Simulation summary

Formula & Symmetry & System & Method & Ionization energy [eV] & measured \\
\hline
tetradymite-type Sb$_2$SeTe$_2$ & R$\bar{3}$m, #166 & freestanding sheet, 1 monolayer & LDA & 5.12 & - \\
GeO$_2$ & - & (001) thin film, film thickness ~11 Å & PBE & 8.10 & - \\
Ba$_3$P$_4$ & Fdd2, #43 & (010) slab, 9.2 Å thick & PBE+D4 & 2.65 & - \\
beta-Si$_3$N$_4$ & - & (0001) slab, 5.9 Å thick & PBE & 6.16 & - \\
CaYAsS & P4/mmm & (110) surface, 8.5 Å film & revPBE & 3.83 & - \\
Ta2O5 & Pmmn & (010) surface, 19.5 Å film & HSE06@PBE & 6.81 & - \\
AuGaSTe & R3m, #160 & (11$\bar{2}$0) slab, 6.4 Å thick & PBE & 4.97 & - \\
AlBN2 & P3m1 & (11-20) surface, 4.3 Å film & HSE06@PBE & 5.84 & - \\
PtS$_2$ & P$\bar{3}$m1, #164 & freestanding sheet, 3-layer-thick film & rVV10 & 5.57 & - \\
MnBi$_2$Te$_4$ & R$\bar{3}$m, #166 & freestanding sheet, 1 monolayer & rev-vdW-DF2 & 4.91 & - \\
AgO$_4$I & I$\bar{4}$2m, #121 & (110) slab, 3.7 Å thick & HSE06@PBE & 8.39 & - \\
Li2NbBiO6 & R-3 & (11-20) surface, 5.2 Å film & HSE03 & 7.69 & - \\
Sn$_2$SiGeSe$_6$S$_2$ & - & freestanding sheet & HSE06@PBE & 6.37 & - \\
CdZn$_2$Te$_3$ & P3m1, #156 & (11$\bar{2}$0) slab, 4.5 Å thick & PBEsol & 5.44 & - \\
SnGeO$_4$ & P2$_1$/c, #14 & (010) slab, 9.3 Å thick & PBEsol & 8.10 & - \\
ZrO$_2$ & - & (100) thin film, film thickness ~10 Å & PBE & 7.29 & - \\
wurtzite ZnSe & P63mc & (10-10) surface, 3.4 Å film & PBE & 5.65 & ZnSe (phase not stated): ionisation energy 6.82 eV (photothreshold) \\
rock-salt PbSe & Fm-3m & (001) surface, 12.2 Å film & PW91 & 4.56 & - \\
Cd$_3$S$_2$Se & P3m1, #156 & (11$\bar{2}$0) slab, 4.3 Å thick & revPBE & 5.83 & - \\
cuprite (Cu$_2$O) & - & (111) slab, 7.5 Å thick & PBE+U & 4.97 & ionisation energy 5.78 eV ((111) face, 90 K, 6 eV laser photoemission) \\
Ge$_2$Sb$_2$Te$_5$ & Cm, #8 & (010) slab, 12.0 Å thick & r2SCAN & 4.62 & - \\
GaAl$_2$PAs$_2$ & Imm2, #44 & (010) slab, 6.0 Å thick & PBE+D3(BJ) & 5.33 & - \\
SnSi$_2$Ge$_3$ & I$\bar{4}$m2, #119 & (100) slab, 4.1 Å layer with hydrogen surface passivation & PBE & 4.67 & - \\
2H β-GaSe & - & freestanding sheet, 2-layer-thick film & PBE+D3(BJ) & 5.47 & GaSe (phase not stated): ionisation energy 5.4 eV \\
ilmenite NiTiO$_3$ & - & (0001) slab, 4.6 Å thick & PBEsol+U & 2.62 & - \\
HfSiO4 & P-421m & (100) surface, 9.0 Å film & PBEsol & 7.49 & - \\
Te$_2$GeO$_6$ & P2$_1$/c, #14 & (010) slab, 13.8 Å thick & HSE06@PBE & 7.83 & - \\
CdCl2 & R-3m & sheet, 4 layers & r²SCAN+D3(BJ) & 8.34 & - \\
InN & - & (11$\bar{2}$0) slab, 5.4 Å thick & r²SCAN0 & 6.30 & - \\
MgZnO$_2$ & P3m1, #156 & (11$\bar{2}$0) slab, 9.8 Å thick & HSE06@PBE & 7.23 & - \\
PbBr2 & Cmce & sheet, 3 layers & LDA & 7.02 & - \\
α-quartz SiO2 & P3121 & (10-10) surface, 5.7 Å film & HSE06+D3(BJ) & 9.86 & SiO2 (amorphous): ionisation energy 9.4 eV \\